DFT results

As4Ca3P2Sr3 (P-62m) by HSE06 => computed band-gap energy 0.74 eV
FeCd2Ag (P4/mmm), +3% biaxial strain in the (001) plane by HSE12s (remark: doubtful; without LO-TO splitting) => highest-frequency Γ mode without LO–TO splitting 161 cm^-1
GePb3Si4 (Pm) by PET-MAD-S 1.6 (machine-learned potential) => B0 55 GPa
C8Ge3Mo2Ti3 (P3m1), constrained to the Ti3Mo2Si3C8 lattice by r²SCAN => density of states N(E) averaged over approximately EF ± 0.4 eV 0.288 states/eV per atom
AgLaMg2 (F-43m) by LDA => elastic constant C44 27.34 GPa, VRH Poisson's ratio 0.327, polycrystalline longitudinal sound velocity 3.991 km/s, polycrystalline transverse sound velocity 2.025 km/s, Debye temperature ΘD from the average sound velocity 238.6 K
Ti4W5 (P-3m1) by HSE06 => density of states N(E) averaged over approximately EF ± 0.2 eV 0.892 states/eV per atom
O2Ti (P3221) by LDA => cell volume per atom 19.2 Å³ per atom; vs experiment: O2Ti (P42/mnm): volume = 10.39 Å³/atom (300 K, diffraction)
Al7As5Sb2 (I-4m2) by AM05 => enthalpy of formation -0.28 eV per atom
WGeSi (Fdd2) by r²SCAN => mass per unit volume 11.08 g/cc, mean distance to the closest neighbouring atom 2.626 Å, a-axis lattice constant 4.660 Å, b lattice parameter 9.054 Å, lattice constant c 8.084 Å, avg. NN distance at the W site (10 neighbors) 2.671 Å
AgAl5Ti (P4/mmm) by SevenNet-0 (machine-learned potential) (remark: without LO-TO splitting) => highest-frequency Γ mode without LO–TO splitting 294 cm^-1
Nb2Pt (P4/nmm) by PBEsol => enthalpy of formation -0.39 eV per atom
AgNaSiTe4Zn (I-4) by HSE06 => enthalpy of formation -0.45 eV per atom